Simulation summary

At the DFT-r2SCAN level, BiIn2S4 in P4/nnc shows a shear modulus of 13 GPa and a Young's modulus of 33 GPa.
At the DFT-HSE06 level, orthorhombic ZnSiN2 in Pna21 shows a complexity factor of the electrons in HSE06 of 1, an electron mass in HSE06, in the lightest direction of 0.34 mₑ, an electron mass in HSE06, in the heaviest direction of 0.39 mₑ, a least vertical distance from the electrons' band to the next, near its edge, in HSE06 of 1.9 eV, an assured complexity factor of the electrons in HSE06 of 1 and an assured density-of-states mass of the electrons in HSE06 of 0.35 mₑ.
According to r²SCAN+rVV10, the (110) surface of Hg2CdZnS4 in I-4 has a semilocal ionisation energy of 6.03 eV and a semilocal electron affinity of 5.19 eV.
According to HSE06 with spin-orbit coupling, ordered Bi2Te2.5Se0.5 in Cm has a computed band gap of 0.1 eV.
According to HSE06, as a correction to r²SCAN+rVV10, the (110) surface of CaMn2F6 in P42/mnm has an ionisation energy by HSE06 of 7.45 eV and an electron affinity by HSE06 at the most stable face of 2.25 eV.
In the lab, AsBFH4NO4 (Cc) shows a volume of 9.57 Å³/atom (293 K, diffraction). According to r²SCAN+rVV10, AsBFH4NO4 in Cc has a volume of 9 Å³/atom.
At the DFT-r2SCAN level, In16MoTi47 in Cm shows a volume of 18 Å³/atom.
At the DFT-r2SCAN level, Al7GaGd8O24 in P-1 shows a largest atomic moment of 6.86 μB, a magnetisation of 0.00 T and a lead of parallel spins over the best other order of -2 meV per magnetic atom.
According to r²SCAN+rVV10, AgF6P in Fm-3m has a volume of 17 Å³/atom.
According to RPBE, the Ni5SbZn2(221) surface in Cmmm (slab: large) has an adsorption energy of H by RPBE of -0.696 eV.
At the DFT-r2SCAN level, the Ru3Si2W(103) surface in P4/mmm shows a surface energy of 2.3 J/m2.
According to DFT-HSE06, CuF64H16Na15Pt8 in C2 has a computed band gap of 1.9 eV.
At the DFT-r2SCAN level, Pd2Te in Cmc21 shows a net moment of 0.0 μB/atom.
At the DFT-r2SCAN level, the IrTiZn(20-21) surface in P63/mmc shows a work function of 4.0 eV.
According to a learned potential, on slabs that it relaxed and DFT didn't, Sc4Ge3 in I-43d (face: (1 0 0)) has a mean surface energy of the equilibrium shape, from slabs that a learned potential relaxed and DFT didn't of 1.65 J/m², a share of the equilibrium shape on its main form of face, from slabs that a learned potential relaxed and DFT didn't of 66 %, a flatness of the equilibrium shape, from slabs that a learned potential relaxed and DFT didn't of 1, an elongation of the equilibrium shape, from slabs that a learned potential relaxed and DFT didn't of 1, a sphericity of the equilibrium shape, from slabs that a learned potential relaxed and DFT didn't of 0.98 and a share of the equilibrium shape on {100}, from slabs that a learned potential relaxed and DFT didn't of 13.3 %.
At the DFT-r2SCAN level, CoNi8 in P-3m1 shows a density of 9.26 g/cm³, an energy above competing phases of 8 meV/atom, a cohesive energy of 4.66 eV/atom and a states at Fermi level of 1.14 per eV per atom.
According to DFT-r2SCAN, CaCu2Se4Sn in I-42m has a volume of 26 Å³/atom.
According to a Pourbaix diagram (r²SCAN, with tabulated energies of ions and oxides), La4MgO12Ti3 in P-1 (pH: 7) has a driving force to decompose in water at pH 7 and 1.23 V of 0.31 eV per atom, a share of its atoms other than O and H that dissolve or leave as gas at pH 7 and 1.23 V of 62 % and a volume of the solids with oxygen that it turns into at pH 7 and 1.23 V, over its own of 0.4.
At the r²SCAN+rVV10 level, OSn2Sr6 in P21/c shows an elongation of the equilibrium shape of 1, a flatness of the equilibrium shape of 1.03, a share of the equilibrium shape on its main form of face of 32 %, a mean surface energy of the equilibrium shape of 0.61 J/m², a formation energy of a 5 nm particle of -0.997 eV per atom and a sphericity of the equilibrium shape of 0.909.
At the DFT-PBEsol level, the B2Ni5(310) surface in C2/c (spin-paired calculation) shows a work function of 5.2 eV.
At the DFT-r2SCAN level, AlHfPt in Pnma shows an energy of formation of -1.1 eV/atom.
According to r²SCAN+rVV10, Cd7Hg8MoS8Te8 in P1 has a largest atomic moment of 1.01 μB and a magnetisation of 0.02 T.
At the DFT-r2SCAN level, O6Sn3W in C2/c shows a shear modulus of 15 GPa and a Young's modulus of 35 GPa.
At the DFT-r2SCAN level, IrO4Y in P21/c shows a density of 7.88 g/cm³, an energy above competing phases of 11 meV/atom and a cohesive energy of 5.87 eV/atom.
According to r²SCAN0, F36RuY11 in P1 has a volume of 11 Å³/atom.
At the RPBE level, the (001) surface of Co3Pd5 in P4/mmm shows an adsorption energy of CO by RPBE of -0.97 eV, an adsorption energy of COOH by RPBE of -0.15 eV and an adsorption energy of CO less that of COOH by RPBE of -0.82 eV.
At the the study of a defect (r²SCAN+rVV10, against HSE06's band edges, with one trapped carrier's self-interaction removed) level, an interstitial Na atom in Cl9NW2 in P21/c shows a defect's formation energy in mid-gap, under the growth that favours it of -0.49 eV and an interstitial's formation energy in mid-gap, from its element of -3.84 eV.
According to QSGW with the vertex, rock salt MgS in Fm-3m has a band gap by QSGW with the vertex of 4.96 eV and a least direct gap by QSGW with the vertex of 5.78 eV.
At the DFT-r2SCAN level, MgNiTb in Cmcm shows a shear modulus of 28 GPa and a Young's modulus of 73 GPa.
According to DFT (LDA), the (310) surface of HgZn3Se4 in P-43m (remark: perhaps lowered by a distortion) has a surface energy of 0.5 J/m2.
According to DFT-r2SCAN, C7Y4 in P21/c has a density of 4.58 g/cm³, an energy above competing phases of -36 meV/atom, a cohesive energy of 6.79 eV/atom and a states at Fermi level of 0.00 per eV per atom.
According to DFT-r2SCAN, BaLi2Te2 in I4/mmm has a shear modulus of 17 GPa and a Young's modulus of 44 GPa.